Computed values

At the PET-OMAD-S (machine-learned potential) level, Ta$_{2}$Zr$_{2}$SiGe (space group Imma) (ε$_{biax}$ = -1% in the (001) plane) shows a lowest optical phonon frequency at Γ (imaginary shown as negative) of 53.78 1/cm. According to GW (G0W0 from HSE06), NbLaO$_{4}$ (space group I4$_{1}$/a) (uniaxial strain ∥ [001]: +3%) has a calculated E$_{gap}$ of 6.6 eV. Experiment gives NbLaO4 (C2/c) an optical gap of 4.35 eV (from a fit that allows for excitons, at an unstated temperature, by diffuse reflectance, on a powder). At the MACE-MPA-0 (machine-learned potential) level, AgAuMgBa (space group R3m) shows a V/N of 29 Å^3/atom. According to DFT (r2SCAN), AlYSc$_{2}$O$_{6}$ (space group R$\bar{3}$) has an average electron effective mass of 1.84 m₀.